Calculated properties

Formula	Space group	System	Method	Remark	Calculated energy band gap [eV]	lab value
ordered Ga0.2Al0.8As(100) surface	I-4, no. 82	t_film = 4.5 Å	GGA-PBEsol	doubtful: the gap is so narrow that the bands may be crossed or inverted	0.1	-
Cs2MnHF5	I4mm	-	HSE	-	4.8	-
SnSi3	Pmn21	(100) surface, 8.1 Å film, hydrogen-capped	HSE06@PBE	-	1.7	-
Cs2CdCl3F	I4mm, no. 107	-	GGA-PBE	-	3.3	-
CoCuO4	Cmmm, no. 65	-	GGA-PBEsol	-	0.0	-
zinc(II) chloride (ZnCl2)	R-3m, no. 166	two-dimensional (2D) nanosheet, 2-layer stack	HSE06@PBE	-	5.9	-
antifluorite Mg2Sn	Fm-3m	-	r²SCAN	doubtful: the gap is so narrow that the bands may be crossed or inverted	0.1	band gap = 0.33 eV (0 K, indirect)
BiSbSeTe2	R3m	sheet, 2 layers	PBE+D3(BJ)	-	0.4	-
tetragonal tungstia	P4/ncc, no. 130	-	GGA-PBE	-	1.0	WO3 (phase not stated): band gap = 2.8 eV (indirect, approximate)
aragonite-type lanthanum orthoborate(010) surface	-	t_film = 7.6 Å	GGA-PBEsol	-	3.5	-
Fe	-	(001) film, about 7 Å thick, with Ti for the outermost Fe	RPBE	-	0.0	-
ordered Mg0.75Zn0.25O	Amm2, no. 38	-	PBEsol+D3	-	2.4	-
ordered Hf0.5Zr0.5Se0.75S1.25	-	two-dimensional (2D) nanosheet	HSE	-	1.5	-
ScLuO3	C2/m, no. 12	-	GGA-PBEsol	-	3.7	-
Ge2Sb2Se5	P-3m1	sheet, 2 layers	HSE06@PBE	-	0.5	-
W2Mo(001) surface	Fmmm, no. 69	t_film = 20.2 Å	GGA-PBE	-	0.0	-
YTaBr5Cl3	P1, no. 1	-	HSE06@PBE	-	2.7	-
ScBSe3(100) surface	I-4m2, no. 119	t_film = 3.6 Å	GGA-PBEsol	-	0.4	-
GaAl2As3	I-4m2, no. 119	-	HSE06@PBE	-	2.0	-
titanium disilicide (TiSi2)	Immm, no. 71	-	GGA-PBE	-	0.0	TiSi2 (face-centred orthorhombic, Fddd): band gap = 0 eV (a metal, no gap)
diamond (carbon)	-	(110) face, hydrogen-terminated film, 6.3 Å thick	GGA-PBEsol	-	2.3	bulk C (diamond, Fd-3m): band gap = 5.4 eV (298 K)
α-SnO	P4/nmm	sheet, 5 layers	DFT-LDA	-	0.2	SnO (P4/nmm): optical gap = 4.2 eV (nanostructure, 1 layer, electron energy-loss onset)
zinc-blende GaP	F-43m	(110) surface, 9.7 Å film	LAK	-	1.6	GaP (F-43m): band gap = 2.25 eV (p-type)
YBr	P-3m1	sheet, 1 layer	vdW-DF	-	0.0	-
ordered In0.25Ga0.75Se	P21/m, no. 11	two-dimensional (2D) nanosheet, thickness 1 layer	PBE+D3(BJ)	-	1.8	-
ordered MgSe0.75Te0.25	Cm, no. 8	-	HSE	-	2.9	-
PbSe	-	sheet	HSE06@PBE	-	1.6	-
LiH2OBr	Cmcm	-	PBE+D2	-	4.6	-
monoclinic zirconium(IV) oxide(010) surface	-	t_film = 10.5 Å	PBE0@PBE	-	4.2	bulk ZrO2 (P21/c): band gap = 5.5 eV
wurtzite magnesium telluride(10-10) surface	-	t_film = 11.9 Å	HSE06@PBE	-	3.2	bulk MgTe (β, wurtzite, P63mc): band gap = 3.49 eV (direct)
mercury(II) sulfide (HgS)	P63mc, no. 186	(10-10) face, t_film = 11.0 Å	HSE	-	1.2	bulk HgS (P3121): band gap = 2.0 eV (red form)
Ba2SnPbO6	-	(100) slab, with a thickness of about 9 Å	HSEsol	-	1.7	-